Calculations on InSnTe (R-3m, rhombohedral) with rVV10 (remark: without LO-TO splitting) yield a top zone-centre optical mode of 189 cm-1.
With PET-OMat-S (machine-learned potential), we obtain for LaPd2Sn (R-3m, rhombohedral) (remark: without LO-TO splitting) a top zone-centre optical mode of 167 cm-1.
With DFT (LDA), we obtain for KTaO3 (Pm-3m) a V/N of 12 Å^3/atom. In experiments on KTaO3 (Pm-3m), the volume is 12.69 Å³/atom (298 K, diffraction).
With AM05, we obtain for HfPdNiAl (P63mc, hexagonal) a N(E) within ~0.2 eV of EF of 0.593 states/eV per atom.